compound  space group  method  remark  result  experiment
BaCdS₂  Pnma  r2SCAN+rVV10  -  maximum phonon frequency 319 cm⁻¹; highest zone-centre LO frequency 319 cm⁻¹; average phonon frequency 148 cm⁻¹; first-moment Debye temperature 284 K; largest gap in the phonon spectrum 0 cm⁻¹; zero-point energy 27.5 meV per atom  -
CaMg₆NiO₈  P4/mmm  r2SCAN+U  -  maximum phonon frequency 716 cm⁻¹; highest zone-centre LO frequency 706 cm⁻¹; average phonon frequency 364 cm⁻¹; first-moment Debye temperature 698 K; largest gap in the phonon spectrum 19 cm⁻¹; zero-point energy 67.6 meV per atom  -
Au₂SeS  Cm  r2SCAN+rVV10  -  maximum phonon frequency 340 cm⁻¹; highest zone-centre LO frequency 338 cm⁻¹; average phonon frequency 163 cm⁻¹; first-moment Debye temperature 312 K; largest gap in the phonon spectrum 53 cm⁻¹; zero-point energy 30.2 meV per atom  -
Mn₃PtO₈  R3̄m  r2SCAN+U+rVV10  -  maximum phonon frequency 663 cm⁻¹; highest zone-centre LO frequency 656 cm⁻¹; average phonon frequency 433 cm⁻¹; first-moment Debye temperature 830 K; largest gap in the phonon spectrum 0 cm⁻¹; zero-point energy 80.5 meV per atom  -
SrMn2P2  I4/mmm  DFT-r2SCAN  -  maximum phonon frequency 343 cm⁻¹; highest zone-centre LO frequency 341 cm⁻¹; average phonon frequency 193 cm⁻¹; first-moment Debye temperature 370 K; largest gap in the phonon spectrum 45 cm⁻¹; zero-point energy 35.9 meV per atom  SrMn2P2 (trigonal CaAl2Si2-type, P-3m1): Debye temperature = 329 K (single crystal, calorimetric, heat capacity)
LaAlO₃  Imma  DFT-r2SCAN  -  maximum phonon frequency 767 cm⁻¹; average phonon frequency 374 cm⁻¹; first-moment Debye temperature 717 K; largest gap in the phonon spectrum 8 cm⁻¹; zero-point energy 69.5 meV per atom; specific heat capacity at constant volume c_V (T = 298 K) 0.437 J/g·K  -
TbCl₂F  C2/c  DFT-r2SCAN  -  maximum phonon frequency 525 cm⁻¹; highest zone-centre LO frequency 525 cm⁻¹; average phonon frequency 187 cm⁻¹; first-moment Debye temperature 358 K; largest gap in the phonon spectrum 148 cm⁻¹; zero-point energy 34.7 meV per atom  -
PrZnSbO  P4/nmm  DFT-r2SCAN  -  maximum phonon frequency 509 cm⁻¹; highest zone-centre LO frequency 504 cm⁻¹; average phonon frequency 183 cm⁻¹; first-moment Debye temperature 350 K; largest gap in the phonon spectrum 87 cm⁻¹; zero-point energy 34.0 meV per atom  -
ZnFeSi₂O₆  C2/c  r2SCAN+U  -  maximum phonon frequency 1124 cm⁻¹; highest zone-centre LO frequency 1124 cm⁻¹; average phonon frequency 462 cm⁻¹; first-moment Debye temperature 887 K; largest gap in the phonon spectrum 58 cm⁻¹; zero-point energy 86.0 meV per atom  -
gamma-CuBr  F4̄3m  DFT-r2SCAN  -  maximum phonon frequency 173 cm⁻¹; highest zone-centre LO frequency 158 cm⁻¹; average phonon frequency 109 cm⁻¹; first-moment Debye temperature 209 K; largest gap in the phonon spectrum 10 cm⁻¹; zero-point energy 20.2 meV per atom  zone-centre LO phonon = 170 cm⁻¹ (zincblende, 40 K), Debye temperature = 163 K (from elastic constants, from the elastic constants measured by Hanson et al.)
Ca₂MgMnSe₄  P2/m  DFT-r2SCAN  -  maximum phonon frequency 289 cm⁻¹; highest zone-centre LO frequency 284 cm⁻¹; average phonon frequency 148 cm⁻¹; first-moment Debye temperature 284 K; largest gap in the phonon spectrum 0 cm⁻¹; zero-point energy 27.6 meV per atom  -
RbSn₄S₈  C2/m  r2SCAN+rVV10  -  maximum phonon frequency 349 cm⁻¹; average phonon frequency 182 cm⁻¹; first-moment Debye temperature 350 K; largest gap in the phonon spectrum 0 cm⁻¹; zero-point energy 33.9 meV per atom; specific heat capacity at constant volume c_V (T = 298 K) 0.368 J/g·K  -
AgGa₅Se₈  C2  DFT-r2SCAN  -  maximum phonon frequency 287 cm⁻¹; highest zone-centre LO frequency 287 cm⁻¹; average phonon frequency 153 cm⁻¹; first-moment Debye temperature 294 K; largest gap in the phonon spectrum 7 cm⁻¹; zero-point energy 28.5 meV per atom  -
Sr3FeN3  Cmcm  DFT-r2SCAN  may be too low, without LO-TO splitting  maximum phonon frequency 694 cm⁻¹  -
SrB₄O₇  Pmn2₁  DFT-r2SCAN  -  maximum phonon frequency 1348 cm⁻¹; highest zone-centre LO frequency 1348 cm⁻¹; average phonon frequency 645 cm⁻¹; first-moment Debye temperature 1237 K; largest gap in the phonon spectrum 0 cm⁻¹; zero-point energy 119.9 meV per atom  -
η′-Cu₆Sn₅  -  DFT-r2SCAN  -  maximum phonon frequency 227 cm⁻¹; average phonon frequency 125 cm⁻¹; first-moment Debye temperature 240 K; largest gap in the phonon spectrum 0 cm⁻¹; zero-point energy 23.3 meV per atom; specific heat capacity at constant volume c_V (T = 298 K) 0.272 J/g·K  -
RbYS₄  P4/nbm  DFT-r2SCAN  -  maximum phonon frequency 486 cm⁻¹; average phonon frequency 196 cm⁻¹; first-moment Debye temperature 375 K; largest gap in the phonon spectrum 194 cm⁻¹; zero-point energy 36.4 meV per atom; specific heat capacity at constant volume c_V (T = 298 K) 0.451 J/g·K  -
farringtonite-type MgCo₂(PO₄)₂  -  r2SCAN+U  -  maximum phonon frequency 1170 cm⁻¹; highest zone-centre LO frequency 1169 cm⁻¹; average phonon frequency 475 cm⁻¹; first-moment Debye temperature 911 K; largest gap in the phonon spectrum 306 cm⁻¹; zero-point energy 88.3 meV per atom  -
DyBi₂O₄Br  P4/mmm  DFT-r2SCAN  -  maximum phonon frequency 583 cm⁻¹; average phonon frequency 252 cm⁻¹; first-moment Debye temperature 483 K; largest gap in the phonon spectrum 0 cm⁻¹; zero-point energy 46.9 meV per atom; specific heat capacity at constant volume c_V (T = 298 K) 0.236 J/g·K  -
K2S2  P-62m  r2SCAN+rVV10  -  maximum phonon frequency 485 cm⁻¹; average phonon frequency 156 cm⁻¹; first-moment Debye temperature 299 K; largest gap in the phonon spectrum 231 cm⁻¹; zero-point energy 28.9 meV per atom; specific heat capacity at constant volume c_V (T = 298 K) 0.660 J/g·K  -
FeRhF₆  R3̄  r2SCAN+U  -  maximum phonon frequency 624 cm⁻¹; average phonon frequency 313 cm⁻¹; first-moment Debye temperature 600 K; largest gap in the phonon spectrum 81 cm⁻¹; zero-point energy 58.1 meV per atom; specific heat capacity at constant volume c_V (T = 298 K) 0.593 J/g·K  -
Hg₄TeSeS₂  I4̄2m  r2SCAN+rVV10  has imaginary modes; may be too low, without LO-TO splitting  maximum phonon frequency 261 cm⁻¹  -
α-N  Pa3̄  r2SCAN+rVV10  -  maximum phonon frequency 2415 cm⁻¹; average phonon frequency 454 cm⁻¹; first-moment Debye temperature 870 K; largest gap in the phonon spectrum 2318 cm⁻¹; zero-point energy 84.4 meV per atom; specific heat capacity at constant volume c_V (T = 298 K) 1.47 J/g·K  Debye temperature = 68 K (solid, calorimetric, from heat capacity at 10-20 K, low-temperature modification)
YScO2S  P4mm  DFT-r2SCAN  -  maximum phonon frequency 721 cm⁻¹; highest zone-centre LO frequency 652 cm⁻¹; average phonon frequency 312 cm⁻¹; first-moment Debye temperature 599 K; largest gap in the phonon spectrum 8 cm⁻¹; zero-point energy 58.1 meV per atom  -